| formula | space group | system | experimental value | theory | remark | result |
|---|---|---|---|---|---|---|
| Nb1 Se2 | - | two-dimensional crystal, in-plane εxx = εyy = +1.5% | - | PBE | - | lowest q = 0 optical phonon frequency ν_opt (minus sign if imaginary) 120.6 cm^-1 |
| monoclinic ordered WS₁.₂₅Se₀.₇₅ | Pm | - | - | GFN1-xTB (tight binding) | - | theoretical bandgap energy 1.5 eV |
| GeSi2 | P3m1 | -3% uniaxial strain along [0001] | - | PW91 | - | theoretical lowest direct bandgap 0.661 eV |
| cubic O2 Th1 | Fm3̄m | biaxially strained by +1% in the (001) plane | O2 Th1 (Fm-3m): highest zone-centre phonon 466 cm⁻¹ (by Raman spectroscopy, on a single crystal) | r2SCAN | without LO-TO splitting | highest-frequency Γ mode without LO–TO splitting 456 cm^-1 |
| WMoS2Se2 | Cm | +1.6% uniaxial strain along [010] | WMoS2Se2 (alloy, P63/mmc): optical gap 1.74 eV (nanostructure, UV-Vis absorbance) | PBE+D3(BJ) | - | theoretical bandgap energy 0.7 eV |
| GdCoNi8Si2 | I41/amd | - | - | PBE+U | - | ΔHf -0.4 eV atom⁻¹ |
| rhombohedral Pb1 S1 Te1 Zn1 | R3m | - | - | PBEsol | - | average volume per atom 29 Å³/atom |
| monoclinic ordered Cd₀.₇₅Zn₀.₂₅Se | Pm | at 8 GPa | - | LDA | without LO-TO splitting | highest-frequency Γ mode without LO–TO splitting 273 cm^-1 |
| orthorhombic Hf2 O8 Ti1 Zr1 | C222 | biaxially strained by +1.5% in the (001) plane | - | r2SCAN | - | electron effective mass m* 1.01 m0 |
| Ga4PAsSb2 | P3m1 | - | - | PBEsol | - | average volume per atom 25 Å³/atom |
| orthorhombic Bi1 Mo2 O6 Tl1 | Pmm2 | - | - | TPSS | doubtful: it includes the strain energy of another functional's geometry | ΔHf -1.5 eV atom⁻¹ |
| monoclinic Cd3 Ni3 S4 | Pm | - | - | PBEsol | - | theoretical density 5.545 g cm⁻³; mean distance to the closest neighbouring atom 2.275 Å; a-axis length 6.833 Å; unit-cell parameter b 3.939 Å; c-axis lattice parameter 7.489 Å; angle between the a and c axes of the conventional cell 107.6 ° |
| cubic Fe1 Mn6 Ni1 | Pm3̄ | - | - | r2SCAN | doubtful | average volume per atom 10 Å³/atom |
| trigonal B3 In3 N5 P1 | P3m1 | - | - | rev-vdW-DF2 | - | average volume per atom 11 Å³/atom |
| alpha-SnO | P4/nmm | biaxially strained by +2.4% in the (001) plane | - | r²SCAN+D3(BJ) | - | lowest q = 0 optical phonon frequency ν_opt (minus sign if imaginary) 108.3 cm^-1 |
| monoclinic ordered In₀.₇₅Al₀.₂₅N | Pm | under uniaxial strain of +2% in the [100] direction | - | PET-OMAD-S (machine-learned potential) | - | strain energy 3.920 meV/atom; axial stress under uniaxial loading (tensile positive) 4.410 GPa |